| compound | symmetry | system | measured | method | remark | result |
|---|---|---|---|---|---|---|
| Cu | Fm-3m | - | volume = 11.83 Å³/atom (diffraction) | r2SCAN | - | V/N 11.4 A^3/atom |
| DyZn | Pm-3m | - | - | PBE | - | net magnetization 2.34 μ_B/atom |
| Cd2TeSe | No. 8 | - | - | r2SCAN | - | shortest bond length from Cd to its first coordination sphere 2.662 Å; maximum first-shell Cd–neighbour separation r_max 2.832 Å |
| BaPbSi2O6 | No. 38 | - | - | PBEsol | - | E_form -2.45 eV atom⁻¹ |
| Ga2AlP3 | No. 119 | at 2 GPa | - | PET-OMat-S (machine-learned potential) | - | V/N 20.4 A^3/atom |
| Cu2InGaO4 | No. 164 | - | - | SevenNet-0 (machine-learned potential) | - | bulk modulus B 138 GPa |
| Hg8Se2Te3S3 | No. 6 | - | - | PBE | - | average nearest-neighbor distance at the 4-coordinate Hg site 2.739 Å |
| CoPtAl | No. 156 | - | - | EAM (force field) | doubtful: it relaxed to a cell whose proportions differ from the given one's by over 8% | lowest q = 0 optical phonon frequency ν_opt (minus sign if imaginary) 93.89 cm^-1 |
| MgCuO2 | P-6m2 | - | - | MACE-MPA-0 (machine-learned potential) | - | energy per atom referenced to the Pm structure -76.55 meV atom⁻¹ |
| LiGaTe2 | R3m | - | - | PBEsol | - | E_form -0.49 eV atom⁻¹ |
| Na6PBi | No. 166 | (0001) biaxial strain, ε = +1.2% | - | SevenNet-0 (machine-learned potential) | - | V/N 25.8 A^3/atom |
| Janus SnSSe | No. 156 | (0001) biaxial strain, ε = -0.5% | - | PBE+D3(BJ) | - | V/N 23.9 A^3/atom |
| Hg2SbI | P-6m2 | at 0.5 GPa | - | r2SCAN | - | calculated energy gap 0.00 eV |
| magnesium tin nitride | No. 156 | in the MgGeN2 lattice | - | PET-OMat-S (machine-learned potential) | - | lowest q = 0 optical phonon frequency ν_opt (minus sign if imaginary) 99.51 cm^-1 |
| manganous bromide | No. 12 | under +3% shear between [010] and [001] | - | rev-vdW-DF2 | - | mean nearest-neighbour distance 2.668 Å; shortest bond length from Mn to its first coordination sphere 2.668 Å; maximum first-shell Mn–neighbour separation r_max 2.684 Å |
| CTi3O8 | No. 160 | - | - | PBEsol | - | V/N 19.7 A^3/atom |
| sphalerite (zinc monosulfide) | - | (111) biaxial strain, ε = +1% | unstrained ZnS (F-43m): highest zone-centre phonon = 277 cm⁻¹ (Raman scattering at room temperature) | WC | without LO-TO splitting | ω_max(Γ) 277 cm^-1 |
| HfSi2GeO8 | No. 2 | - | - | LDA | - | mh* (harmonic average over directions) 1.563 m_e |
| BaCaTi2O6 | No. 123 | under +6.75% shear between [110] and [001] | - | CHGNet 0.3.0 (machine-learned potential) | - | ΔE vs. the undeformed cell 12.20 meV atom⁻¹; shearing stress (τ) 4.819 GPa |
| Sn8SSe7 | No. 8 | - | - | rev-vdW-DF2 | - | average nearest-neighbor distance at the 3-coordinate Sn site 2.795 Å |
| VSnSe4 | - | freestanding sheet, uniaxial strain εxx = -1%, x ∥ shortest lattice vector | - | PBEsol | - | work function 5.39 eV |
| ScAlSiO | No. 166 | - | - | LAK | - | electronic DOS in a window of about ±0.2 eV centered on the Fermi energy 0.101 states/eV per atom |
| PdNiGe2 | P21/m | +1.5% biaxial strain in the (010) plane | - | PBE | - | maximum first-shell Pd–neighbour separation r_max 2.972 Å; strain along the (010) plane normal -2.417 % |
| Zr2CN | Pmmn | - | - | PBE | - | V/N 12.7 A^3/atom |
| NaLiAl2Se4 | No. 20 | - | - | r2SCAN | doubtful: it includes the strain energy of another functional's geometry | E_form -1.21 eV atom⁻¹ |
| rhombohedral graphite (C) | R-3m | - | - | rev-vdW-DF2 | - | energy per atom referenced to the P63/mmc structure 0.16 meV atom⁻¹ |
| B2 TiPt | No. 221 | - | volume = 16.26 Å³/atom (diffraction) | LDA | - | V/N 15.1 A^3/atom |
| Bi2VAsO8 | No. 82 | under biaxial strain of +1.6% in the (110) plane, other dimensions fixed | - | PBE | - | mean nearest-neighbour distance 1.862 Å; shortest bond length from V to its first coordination sphere 1.750 Å; maximum first-shell V–neighbour separation r_max 1.751 Å |
| CsRbAu2 | P4/mmm | - | - | PET-OMat-S (machine-learned potential) | - | V/N 39.3 A^3/atom |
| hexagonal GST-124 | No. 166 | - | - | LDA | - | V/N 28.7 A^3/atom |
| GeSSe | - | freestanding sheet, strained +3% along both in-plane axes | - | SCAN | doubtful | electron affinity (EA) 6.16 eV |
| Na3VAs2Cl2 | Fmm2 | - | - | PBE | - | cell parameter a 8.434 Å; unit-cell parameter b 9.324 Å; unit cell dimension c 12.04 Å; density 2.389 g/cc; mean nearest-neighbour distance 2.461 Å; shortest bond length from V to its first coordination sphere 2.238 Å |